{"formula": "plutonium dioxide", "sg": "I4_1/amd, #141", "xc": "SCAN+rVV10", "remark": "doubtful: it includes the strain energy of another functional's geometry", "enthalpy of formation [eV/atom]": -3.40, "observed": "PuO2 (Fm-3m): formation enthalpy = -1056 kJ/mol (at 298 K, by calorimetry)"}
{"formula": "Sc4SiSe3", "sg": "Cmmm, #65", "xc": "r2SCAN", "enthalpy of formation [eV/atom]": -1.64}
{"formula": "Zn2SiTe4", "sg": "I-42m, #121", "xc": "PBEsol", "enthalpy of formation [eV/atom]": -0.22}
{"formula": "PbGe2SeTe2", "sg": "Immm, #71", "xc": "LAK", "remark": "doubtful: it includes the strain energy of another functional's geometry", "enthalpy of formation [eV/atom]": -0.07}